Calculated properties

formula & symmetry & system & method & remark & result & measured \\
\hline
AlO$_{4}$V & C2/m & - & r2SCAN & - & low-frequency dielectric constant 19.6 & - \\
D024 Pd$_{3}$Th & - & - & r2SCAN & - & root mean square Fermi velocity 5.52 10⁵ m/s & - \\
Tl4I3Br & Pm-3m & - & HSE06+D3 & - & heat of formation -0.70 eV atom⁻¹ & - \\
scheelite-type BaMoO$_{4}$ & - & - & r2SCAN & - & calculated min. direct gap 4.51 eV & optical gap = 4.43 eV (at an unstated temperature, by optical absorption, on a single crystal) \\
CdIn2S4 & Fd-3m & - & r²SCAN+rVV10 & - & magnetization M 0.00 μ_B/atom & - \\
PSScZr & P4/mmm & - & r2SCAN & - & mean atomic volume 18.2 Å^3/atom & - \\
Ga$_{2}$S$_{3}$ & Cm & no spin & r²SCAN+rVV10 & - & heat of formation -0.72 eV atom⁻¹ & Ga2S3 (Cc): formation enthalpy = -516.3 kJ/mol (298 K) \\
HNbS$_{2}$ & P6$_{3}$/mmc & - & r2SCAN & - & magnetization M 0.00 μ_B/atom & - \\
PbF2 & P63mc & - & PBEsol, for one domain at 0 K & - & magnitude of d$_{33}$ along [001] 19.1 pC/N & - \\
C$_{2}$MgO$_{6}$Tl$_{2}$ & R$\bar{3}$m & - & HSE06 & - & calculated min. direct gap 4.89 eV & - \\
BaBiFS$_{2}$ & P2$_{1}$/m & - & r²SCAN+rVV10 & - & magnetization M 0.00 μ_B/atom & - \\
CNa$_{3}$ & P$\bar{3}$ & wavelength: 633, thickness: 10 & r²SCAN+rVV10 & - & b* 1; chroma 1; solar absorption efficiency of a flat surface 7 %; visible light transmission (VLT) at 10 nm film thickness 81 %; energy width of the hyperbolic regime 0.13 eV; difference in %R between polarizations (λ = 633 nm) 4 points & - \\
rock salt CTi & - & - & linear response in PBEsol & - & λ 0.20 & - \\
NaGaTe2 & Pna21 & - & r²SCAN+rVV10 & - & magnetization M 0.00 μ_B/atom & - \\
I$_{3}$Sc & R$\bar{3}$ & - & r²SCAN+rVV10 & - & electron effective mass for density of states calculations 8.35 mₑ; minimum directional electron effective mass 2.22 mₑ; maximum directional electron effective mass 7.04 mₑ; energy of the next band above the CBM at the same k-point, relative to the CBM 0.09 eV; hole density-of-states effective mass 2.62 mₑ; m$_{h}$* along the lightest direction 0.72 mₑ & - \\
K2CdI2F2 & I4/mmm & - & r²SCAN, of the electrons alone & - & RI 1.781; birefringence Δn 0.152 & - \\
CsCuMgS$_{2}$ & I$\bar{4}$m2 & - & r²SCAN+rVV10 & - & density 4.09 g/cm³; energy relative to competing phases -6 meV/atom; cohesion energy 3.81 eV atom⁻¹ & - \\
Zr2TaCN2 & I4/mmm & - & r2SCAN & - & magnetization M 0.00 μ_B/atom & - \\
BeF$_{3}$Li & R3c & - & r²SCAN+rVV10 & - & wavenumber of the lowest optical phonon at the Γ point 54 cm^-1; max. Gamma-point phonon frequency (incl. LO/TO splitting) 968 cm^-1 & - \\
GeMgTe$_{2}$ & R$\bar{3}$m & - & r²SCAN+rVV10 & - & magnetization M 0.00 μ_B/atom & - \\
BeK$_{2}$Sb$_{2}$Sn & P$\bar{6}$m2 & - & r2SCAN & - & highest zone-centre vibrational wavenumber excluding the longitudinal-optical (LO) shift 459 cm^-1; position of the strongest IR band 459 cm^-1; fraction of the total IR intensity in the strongest line 36 %; maximum IR mode intensity 385 km/mol per formula unit; total IR intensity per unit volume 5.64 km/mol per Å³ & - \\
MgAuAs & P4/nmm & - & r²SCAN with spin-orbit coupling & - & signed inversion gap at the r2SCAN level (positive if normal, negative if inverted) -1.59 eV & - \\
MnRbSb & P4/nmm & - & r2SCAN & or more & hole effective mass in the heaviest direction 50 mₑ & - \\
O$_{4}$ScV & P$\bar{4}$3m & - & r2SCAN & - & mean atomic volume 13.0 Å^3/atom & O4ScV (I41/amd): volume = 11.79 Å³/atom (296 K, diffraction) \\